Calculated properties

Formula	Symmetry	Case	Method	Remark	Result	observed
Ir4PtAl5	P4/mmm	-	DFT-PBEsol	-	softest optical mode frequency at q = 0 (negative if unstable) 46.79 1/cm	-
Mg2ZnO3	Cmmm	(010) surface, 6.4 Å film	hybrid DFT (HSE06)	-	electron affinity 2.2 eV	-
Nb2WTiSi4	Pmm2	Mo substituting for W, 1 in 4	hybrid DFT (HSE06)	-	density of states within about 0.4 eV of the Fermi energy 0.363 states/eV per atom	-
Sr3BiS4	I4/mmm	-	MACE-MPA-0 (machine-learned potential)	without LO-TO splitting	highest phonon wavenumber at q = 0 (without LO–TO splitting) 203 1/cm	-
HfGeTe	-	(100) film, thickness ≈ 10 Å, Pb substituted for the outermost Ge	DFT (r2SCAN)	-	density of states within about 0.2 eV of the Fermi energy 0.307 states/eV per atom	-
MgYAu4Zn2	-	(11-20) film, about 9 Å thick, with Cd for the outermost Au	DFT-PBEsol	-	mean nearest-neighbour (NN) spacing 2.707 Å; geometric thickness (center to center of the outermost atoms) 7.674 Å; nearest-neighbor distance between a substituted site and the rest of the film 2.719 Å	-
hexagonal perovskite barium nickelate	-	-	LDA+U	-	average volume per atom 13 Å³/atom	volume = 13.20 Å³/atom (diffraction)
CaMgAgGa	F-43m	-	DFT (r2SCAN)	-	density of states within about 0.4 eV of the Fermi energy 0.414 states/eV per atom	-
BaCaZnBi2	Cmc21	-	DFT (r2SCAN)	-	calculated bandgap 0.3 eV	-
Ti2Co2Pd	P4/mbm	-	DFT (r2SCAN)	-	formation enthalpy -0.3 eV/atom	-
YNi2Ga (11-20) surface	R-3m	12.3 Å thin film	hybrid DFT (HSE06)	doubtful: it includes the strain energy of another functional's geometry	E_surf 1.6 J m-2	-
YAuO	P4/nmm	Ta_Y, on 1 of 8 sublattice sites	r2SCAN+SOC	-	ΔE_sub 3.1 eV	-
La3Pt3P2 (010) surface	Cmcm	11.0 Å thin film	rev-vdW-DF2	-	calculated bandgap 0.0 eV	-
Nb2WSi6	C222	Nb_W^×, 36-atom cell, μi = μi(pure element)	rev-vdW-DF2	doubtful: it includes the strain energy of another functional's geometry	formation energy E_f -0.8 eV	-
MgCdHg2Te4	P-42m	Zn substituting for Cd, 1 in 4	hybrid DFT (HSE06)	-	calculated width of the largest electronic gap close to EF 1.136 eV; calculated occupied-unoccupied gap 1.136 eV	-
NaO4I (001) surface	C2/c	8.8 Å thin film	revTPSS	-	ionisation energy 8.3 eV	-
Sc2GeN (11-20) surface	P6_3/mmc	8.0 Å thin film	DFT-PBEsol	-	density of states within about 0.2 eV of the Fermi energy 0.647 states/eV per atom	-
Pt8Te	I4/mmm	neutral Pt vacancy (next to 10 Pt and 2 Te), 27-atom cell, Pt-rich	r2SCAN+SOC	doubtful: it includes the strain energy of another functional's geometry	formation energy E_f -0.1 eV	-
HfSHBr	R3m	sheet, layer count 1	DFT (LDA)	-	calculated bandgap 2.2 eV	-
Pb4SnS2Se3	Cm	-	DFT (r2SCAN)	doubtful	harmonic average of the effective mass of holes over crystal directions 0.118 m₀	-
W2NiB2	Immm	(010) surface, 6.8 Å film	HSE12s	doubtful	density of states within about 0.2 eV of the Fermi energy 0.216 states/eV per atom	-
Ti3Ru4Al	I4/mmm	(100) surface, 8.6 Å film	r2SCAN+D3(BJ)-ATM	-	E_surf 3.0 J m-2	-
Ta2Nb3C2N3	P3m1	-	r2SCAN+SOC	-	density of states within about 0.4 eV of the Fermi energy 0.432 states/eV per atom	-
WMo9	P4/mmm	-	DFT (r2SCAN)	-	calculated bandgap 0.0 eV	-